First-principles data

ordered Hf<sub>0.5</sub>Zr<sub>0.5</sub>O<sub>2</sub> (space group P-4m2) by PBE+U => volume 11.4 Å³/atom
NbWO<sub>5</sub> (space group I4mm) by PET-OMat-S (machine-learned potential) => volume 19.3 Å³/atom
ordered AlAs<sub>0.5</sub>Sb<sub>0.5</sub> (space group R3m) by PBE+D3(BJ) => volume 25.9 Å³/atom
La<sub>2</sub>BiInO<sub>6</sub> (space group P-6m2) by GGA-PBE => volume 17.1 Å³/atom
Fe3GeC2 (space group P63/mmc) by GGA-PBE => volume 10.0 Å³/atom
rhombohedral antimony, at 2 GPa by MACE-MPA-0 (machine-learned potential) => volume 30.7 Å³/atom [experimental value: Sb (R-3m) at ambient pressure: volume = 29.99 Å³/atom (78 K, diffraction)]
Nb<sub>6</sub>CN<sub>2</sub> (space group P312) by SevenNet-0 (machine-learned potential) => volume 14.0 Å³/atom
rutile stannic oxide (space group P4<sub>2</sub>/mnm), +1.5% uniaxial strain along [100] by PW91 => volume 12.6 Å³/atom [experimental value: unstrained SnO2 (P42/mnm): volume = 11.92 Å³/atom (diffraction)]
ordered ZnS<sub>0.625</sub>Se<sub>0.375</sub> (space group P3m1), +2% biaxial strain in the (0001) plane by GGA-PBEsol => volume 21.0 Å³/atom
CuLi<sub>2</sub>Sn (space group Fm-3m) by LDA => volume 14.4 Å³/atom [experimental value: CuLi2Sn (F-43m): volume = 15.49 Å³/atom (diffraction)]
MgAgZnSn (space group F-43m) by GGA-PBEsol => volume 19.2 Å³/atom
Ag<sub>2</sub>WO<sub>4</sub> (silver tungsten oxide) (space group Fd-3m) by SevenNet-l3i5 (machine-learned potential) => volume 15.4 Å³/atom